{"formula": "Li4SrCu3F12", "sg": "Im-3", "xc": "r2SCAN+U", "atomic volume [Å^3/atom]": 10.2}
{"formula": "InSb3F18", "sg": "P-3c1", "xc": "r2SCAN+rVV10", "atomic volume [Å^3/atom]": 13.3, "measured": "volume 14.25 Å³/atom (200 K, diffraction)"}
{"formula": "C8H24FeN2Se10Sn4", "sg": "I-4", "xc": "r2SCAN+rVV10", "atomic volume [Å^3/atom]": 15.1}
{"formula": "Ru2CrGe", "sg": "P4/mmm", "xc": "DFT (r2SCAN)", "atomic volume [Å^3/atom]": 13.4}
{"formula": "Bi4InAg3Sr2", "sg": "P-4m2", "xc": "r2SCAN+rVV10", "atomic volume [Å^3/atom]": 29.4}
{"formula": "Ga2Ni6Zr3", "sg": "Im-3m", "xc": "DFT (r2SCAN)", "atomic volume [Å^3/atom]": 14.1}
{"formula": "Ga2AgY", "sg": "Pnma", "xc": "DFT (r2SCAN)", "atomic volume [Å^3/atom]": 19.1}
{"formula": "AsPS4", "sg": "P-1", "xc": "r2SCAN+rVV10", "atomic volume [Å^3/atom]": 24.3}
{"formula": "Mg5Ag4", "sg": "I4/mmm", "xc": "DFT (r2SCAN)", "atomic volume [Å^3/atom]": 18.6}
{"formula": "Cd3Na2Br8", "sg": "C2/m", "xc": "r2SCAN+rVV10", "atomic volume [Å^3/atom]": 28.8}
{"formula": "GaIrLa", "sg": "P-62m", "xc": "DFT (r2SCAN)", "atomic volume [Å^3/atom]": 20.9}
{"formula": "AmCe4N5", "sg": "I4/mmm", "xc": "DFT (r2SCAN)", "atomic volume [Å^3/atom]": 16.2}